{"formula": "VSe₂", "sg": "R3m", "case": "at 1 GPa", "xc": "HSE06+D3(BJ)", "calculated band gap [eV]": 0.44}
{"formula": "Sn₂AsS", "sg": "R-3m", "xc": "LDA", "density of states within about 0.2 eV of the Fermi level [states/eV per atom]": 0.507, "mean Fermi velocity [10⁵ m/s]": 6.947}
{"formula": "Cd2Zn4Se4STe", "sg": "P1", "case": "on the lattice of Mg2Zn4Se4STe", "xc": "r²SCAN", "mean distance to the nearest neighbour [Å]": 2.434, "mean distance from the Cd site to its 4 nearest neighbours [Å]": 2.617}
{"formula": "SrPb₂Bi", "sg": "P4/mmm", "case": "+1.6% biaxial strain in the (110) plane", "xc": "PBEsol", "remark": "without LO-TO splitting", "highest zone-center phonon [cm⁻¹]": 128}
{"formula": "CuAlBr₄", "sg": "I-4", "xc": "LDA", "volume [Å³ per atom]": 26.5, "measured": "CuAlBr4 (P-42c): volume = 29.04 Å³/atom (293 K, diffraction)"}
{"formula": "Ti5Pd", "sg": "P4/mmm", "xc": "BEEF-vdW", "formation energy [eV per atom]": -0.17}
{"formula": "PtPdTe₄", "sg": "P-3m1", "xc": "OFR2", "volume [Å³ per atom]": 24.4}
{"formula": "3R-MoSe₂", "xc": "rev-vdW-DF2", "volume [Å³ per atom]": 20.5}
{"formula": "AlB2P3", "sg": "P3m1", "case": "at 10 GPa", "xc": "LDA", "density of states within about 0.4 eV of the Fermi level [states/eV per atom]": 0.178}
{"formula": "ScPbIO₆", "sg": "P312", "xc": "r²SCAN", "electron effective mass [electron masses]": 0.75}
{"formula": "InAlSSe", "sg": "Pm", "xc": "r2SCAN+D3(BJ)", "remark": "doubtful", "electron effective mass [electron masses]": 0.52}
{"formula": "BaPt₄Al", "sg": "F-43m", "xc": "HSE06", "calculated band gap [eV]": 0.00}
{"formula": "Zr3C2P", "sg": "P63/mmc", "xc": "LDA", "formation energy [eV per atom]": -1.12}
{"formula": "LaRhNiZn", "sg": "R3m", "xc": "PBEsol", "bulk modulus [GPa]": 73}
{"formula": "IrPdGe", "sg": "P-62m", "xc": "PBEsol", "elastic constant C33 [GPa]": 247.7, "elastic constant C44 [GPa]": 72.09, "Poisson's ratio (Hill average)": 0.389, "longitudinal speed of sound in a polycrystal [km/s]": 4.566, "transverse speed of sound in a polycrystal [km/s]": 1.949, "elastic Debye temperature [K]": 267.0}
{"formula": "Zr₂AuCu", "sg": "Cmmm", "xc": "PET-OMat-S (machine-learned potential)", "lowest optical phonon at the zone centre (negative if imaginary) [cm⁻¹]": 54.57}
{"formula": "VZnSe₂", "sg": "P-4m2", "case": "on the lattice of VMnSe2", "xc": "HSE06+D3(BJ)", "magnetic moment [μB per atom]": 0.00}
{"formula": "CuPb2P3", "sg": "Imm2", "xc": "PET-OMAD-S (machine-learned potential)", "remark": "without LO-TO splitting", "highest zone-center phonon [cm⁻¹]": 330}
{"formula": "W₂CrSe₄Te₂", "sg": "P3m1", "xc": "LDA", "remark": "not the ground state; doubtful", "electron effective mass [electron masses]": 1.65}
{"formula": "MgZrO₃", "sg": "R32", "xc": "DSH", "calculated band gap [eV]": 6.39}
{"formula": "Ag₂CdSiSe₄", "sg": "I-42m", "case": "+0.5% uniaxial strain along [001]", "xc": "r²SCAN", "volume [Å³ per atom]": 25.7}
{"formula": "MgZn4Se3Te2", "sg": "Cm", "case": "-1% biaxial strain in the (001) plane", "xc": "PBEsol", "volume [Å³ per atom]": 25.1}
{"formula": "MgTeO4", "sg": "I-4", "xc": "MACE-MPA-0+D3(BJ) (machine-learned potential)", "formation energy [eV per atom]": -1.56}
{"formula": "HfW₂N", "sg": "P4/nmm", "xc": "HSE06", "lowest optical phonon at the zone centre (negative if imaginary) [cm⁻¹]": 83.21}
{"formula": "Sr₂AuCu", "sg": "R3m", "xc": "MACE-MPA-0 (machine-learned potential)", "bulk modulus [GPa]": 21}
{"formula": "MgSnF₆", "sg": "R-3", "xc": "LDA", "volume [Å³ per atom]": 10.6}
{"formula": "Mg₂GeSiSb₄", "sg": "I-4", "xc": "HSE06", "calculated smallest direct gap [eV]": 1.256}
{"formula": "Zn3WN4", "sg": "I-42m", "xc": "LDA", "remark": "without LO-TO splitting", "highest zone-center phonon [cm⁻¹]": 897}
{"formula": "V6SnSb", "sg": "Pm-3", "xc": "WC", "calculated band gap [eV]": 0.00}
{"formula": "PtAu₅", "sg": "Cmmm", "case": "-3.6% biaxial strain in the (100) plane", "xc": "SevenNet-l3i5 (machine-learned potential)", "lowest optical phonon at the zone centre (negative if imaginary) [cm⁻¹]": 41.08}
{"formula": "RbKAgNbO₄", "sg": "I-4", "xc": "HSE06", "highest zone-centre vibration of the computed cell [cm⁻¹]": 833.0}
{"formula": "Ti3MoCuNi", "sg": "I4/mmm", "xc": "r²SCAN", "remark": "doubtful: the cell and its end members may not have kept one structure", "energy of mixing from Ti3MoCu2 and Ti3MoNi2 in the P4/mmm structure [meV/atom]": 2.649}